Computed values

LDA run on SrCaAg2 [No. 38] finished: volume = 26.6 Å³/atom
r²SCAN run on anatase titanium dioxide [No. 141], (100) plane strained biaxially by -1% (remark: without LO-TO splitting) finished: highest zone-center phonon frequency = 661 cm-1; vs experimental value: unstrained TiO2 (anatase, I41/amd): highest zone-centre phonon = 639 cm⁻¹ (powder, Raman)
PBEsol run on CdSnZn2Te4 [No. 12] finished: lowest optical phonon at the zone centre (negative if imaginary) = 47.26 cm⁻¹
r2SCAN+rVV10 run on In2GeF4 [No. 139] finished: bulk modulus = 40 GPa
HISS run on γ-magnesium orthogermanate, ε_[001] = -3%, uniaxial finished: volume = 9.8 Å³/atom; vs experimental value: unstrained Mg2GeO4 (Fd-3m): volume = 10.01 Å³/atom (diffraction)
BEEF-vdW run on Au2ZnSnTe4 [No. 121] finished: formation energy = -0.16 eV/atom
LDA run on In4Ga2P3As3 [No. 156] finished: formation energy = -0.23 eV/atom
DD-r2SCANH run on Al2Si2O7 [No. 12], in the Sc2Si2O7 lattice finished: computed smallest direct gap = 7.561 eV
MACE-MPA-0 (machine-learned potential) run on RhSn2 [No. 140] finished: volume = 20.1 Å³/atom; vs experimental value: volume = 19.25 Å³/atom (diffraction)
r²SCAN run on β-lutetium borate finished: computed band gap = 5.72 eV
BEEF-vdW run on Sc3ZnIn3Si2 [No. 189] finished: density of states within about 0.2 eV of the Fermi level = 0.606 states/eV per atom
HSE06 run on SnGeSiO6 [No. 149] finished: formation energy = -2.03 eV/atom
mBJ run on Ba2MgF6 [No. 139] (remark: doubtful) finished: hole mass (harmonic mean over directions) = 3.640 m_e
HSEsol run on Ti4Zr4BiSb3 [No. 38] finished: density of states within about 0.4 eV of the Fermi level = 0.619 states/eV per atom
PBEsol run on NaCaBN2 [No. 119] finished: formation energy = -0.92 eV/atom
HSE06 run on Ti2WSi6 [No. 21] (remark: doubtful: it includes the strain energy of another functional's geometry) finished: formation energy = -0.52 eV/atom